DFT results

compound & space group & system & method & remark & top zone-centre optical mode [cm-1] & experimental value \\
\hline
BaZrF$_6$ (barium fluorozirconate) & Fm$\bar{3}$m, no. 225 & - & GGA-PBEsol & without LO-TO splitting & 601 & - \\
NaInTiF$_6$ & P312, no. 149 & - & GGA-PBEsol & without LO-TO splitting & 569 & - \\
GeSi3 & I-42d & +1.5% uniaxial strain along [100] & HSE & without LO-TO splitting & 505 & Si0.75Ge0.25 (diamond-type random alloy, Fd-3m): highest zone-centre phonon 502 cm⁻¹ (film, 300 K, Raman scattering) \\
Y$_3$SbTe$_2$ & Immm, no. 71 & - & GGA-PBEsol & without LO-TO splitting & 186 & - \\